DFT results

With r2SCAN, we obtain for Ru3As2 in P-3m1 (at the lattice parameters of Ru3P2) (remark: without LO-TO splitting) a highest Γ-point phonon frequency of 363 1/cm.
With PET-MAD-S 1.6 (machine-learned potential), we obtain for AuCu2SiS4 in I-42m (remark: without LO-TO splitting) a highest Γ-point phonon frequency of 472 1/cm.
With r2SCAN, we obtain for Cu2Te2S in C2/m (remark: without LO-TO splitting) a highest Γ-point phonon frequency of 282 1/cm.
With PET-OMat-S (machine-learned potential), we obtain for Zn5NiO6 in C2/m ([100], [010] shear strain component = +3%) (remark: without LO-TO splitting) a highest Γ-point phonon frequency of 488 1/cm.
Calculations on Ti2MnB2 in Cmmm with r2SCAN (remark: without LO-TO splitting) yield a highest Γ-point phonon frequency of 807 1/cm.
Experimentally, unstrained PbSe (Fm-3m) has a zone-centre TO phonon of 44 cm⁻¹ (300 K). With vdW-DF-cx, we obtain for rock-salt PbSe in Fm-3m (+1% biaxial strain in the (110) plane) (remark: without LO-TO splitting) a highest Γ-point phonon frequency of 62 1/cm.
Calculations on ZrPt2S5Se in P3m1 with r2SCAN+D3(BJ) (remark: without LO-TO splitting) yield a highest Γ-point phonon frequency of 356 1/cm.
Calculations on MgScIrNi in F-43m with PET-OMat-S (machine-learned potential) (remark: without LO-TO splitting) yield a highest Γ-point phonon frequency of 304 1/cm.
Calculations on AgNaSn2Cl6 in R3 with r2SCAN (remark: without LO-TO splitting) yield a highest Γ-point phonon frequency of 260 1/cm.
Calculations on ZnScGaSe3Te in P1 (at the lattice parameters of ZnAlGaSe3Te) with r2SCAN (remark: without LO-TO splitting) yield a highest Γ-point phonon frequency of 305 1/cm.
As measured, Si0.5Ge0.5 (diamond-type random alloy, Fd-3m) has a highest zone-centre phonon of 490 cm⁻¹ (film, 300 K, Raman scattering). With PBEsol, we obtain for SiGe in Iba2 (remark: without LO-TO splitting) a highest Γ-point phonon frequency of 423 1/cm.
Calculations on Al6P3AsSb2 in P3m1 (uniaxial strain ε = +0.5% along [0001]) with PBEsol (remark: without LO-TO splitting) yield a highest Γ-point phonon frequency of 426 1/cm.
Calculations on In2Ga2AsSbP2 in Pm (at 0.5 gigapascals) with PET-OMAD-S (machine-learned potential) (remark: without LO-TO splitting) yield a highest Γ-point phonon frequency of 352 1/cm.
Calculations on dhcp palladium in P63/mmc (uniaxial strain ε = +0.8% along [11-20]) with MACE-MPA-0 (machine-learned potential) (remark: without LO-TO splitting) yield a highest Γ-point phonon frequency of 199 1/cm.
Calculations on tungsten(VI) oxide in P-421m (-1.5% (100) biaxial strain) with PBEsol (remark: without LO-TO splitting) yield a highest Γ-point phonon frequency of 1035 1/cm.
With HSE06, we obtain for Sr2CoZnO2Se2 in P3m1 (uniaxial strain ε = -1% along [11-20]) (remark: not the ground state; without LO-TO splitting) a highest Γ-point phonon frequency of 630 1/cm.
Calculations on Ge2SSe in I41/amd with BEEF-vdW (remark: without LO-TO splitting) yield a highest Γ-point phonon frequency of 174 1/cm.
With SevenNet-0 (machine-learned potential), we obtain for InAu2Bi in Pmmn (remark: doubtful: it relaxed to a cell whose proportions differ from the given one's by over 8%; without LO-TO splitting) a highest Γ-point phonon frequency of 137 1/cm.
With PBEsol, we obtain for LaGe2NbO8 in I-4 (remark: without LO-TO splitting) a highest Γ-point phonon frequency of 752 1/cm.
Calculations on Ba2OTe in P4/nmm with r2SCAN (remark: without LO-TO splitting) yield a highest Γ-point phonon frequency of 372 1/cm.
Calculations on Heusler Ru2MnGa in Fm-3m with rev-vdW-DF2 (remark: not the ground state; without LO-TO splitting) yield a highest Γ-point phonon frequency of 239 1/cm.
Calculations on Zn3V2O8 in P-1 with CHGNet 0.3.0 (machine-learned potential) (remark: without LO-TO splitting) yield a highest Γ-point phonon frequency of 835 1/cm.
Calculations on tetragonal BaPbO3 in I4/mcm (-2% biaxial strain in the (100) plane) with MACE-MPA-0 (machine-learned potential) (remark: without LO-TO splitting) yield a highest Γ-point phonon frequency of 627 1/cm.
With optPBE-vdW, we obtain for NaSc2BiO6 in R3 (remark: without LO-TO splitting) a highest Γ-point phonon frequency of 630 1/cm.
With PBEsol, we obtain for Ta8AlGaGe2 in P422 (+2.4% (001) biaxial strain) (remark: without LO-TO splitting) a highest Γ-point phonon frequency of 436 1/cm.
Measurements on unstrained CaMoO4 (I41/a) find a highest zone-centre phonon of 877 cm⁻¹ (Raman spectroscopy). Calculations on powellite (calcium molybdate) (+0.5% (110) biaxial strain) with r2SCAN (remark: without LO-TO splitting) yield a highest Γ-point phonon frequency of 894 1/cm.
With PBEsol, we obtain for CoB in Pnma (-0.8% biaxial strain in the (001) plane) (remark: without LO-TO splitting) a highest Γ-point phonon frequency of 741 1/cm.
Calculations on MgHgTe2 in I-42d (at 1 gigapascals) with r2SCAN (remark: without LO-TO splitting) yield a highest Γ-point phonon frequency of 265 1/cm.
Calculations on B-tantala in C2/c (-1% (001) biaxial strain) with PBEsol (remark: without LO-TO splitting) yield a highest Γ-point phonon frequency of 949 1/cm.
With PBEsol, we obtain for MgCd2O3 in P-3m1 (-1.5% biaxial strain in the (0001) plane) (remark: without LO-TO splitting) a highest Γ-point phonon frequency of 510 1/cm.
Calculations on AuInGa2 in P4/mmm with r2SCAN (remark: without LO-TO splitting) yield a highest Γ-point phonon frequency of 134 1/cm.
With PBEsol, we obtain for Mg4Pt3AuGa2 in C2 (+3% biaxial strain in the (001) plane, other dimensions held) (remark: without LO-TO splitting) a highest Γ-point phonon frequency of 262 1/cm.